With DFT (PBEsol), we obtain for GaAlO3 (R3c) (-1% uniaxial strain along [1-100]) a lattice constant a of 4.855 Å, a lattice constant c of 13.23 Å, a density of 5.303 g/cm³, a mean distance to the nearest neighbour of 1.879 Å, a shortest distance from O to its first shell of neighbours of 1.869 Å and a longest distance from O to its first shell of neighbours of 2.097 Å.

Experimentally, AlN (P63mc) has a volume of 10.43 Å³/atom (diffraction). With PBE+D3(BJ), we obtain for wurtzite AlN a volume of 10.4 Å³ per atom.

With rigid-ion Morse (force field), we obtain for ZrTi3O8 (zirconium titanium oxide) (No. 1) ((001) in-plane biaxial strain of -1%) a volume of 12.1 Å³ per atom.

Calculations on HfNiSi (F-43m) (-1.5% biaxial strain in the (001) plane) with DFT (PBEsol) yield a hole mass (harmonic mean over directions) of 0.683 m_e, an energy relative to the unstrained cell of 7.513 meV/atom and a mean in-plane stress, positive in tension of -5.157 GPa.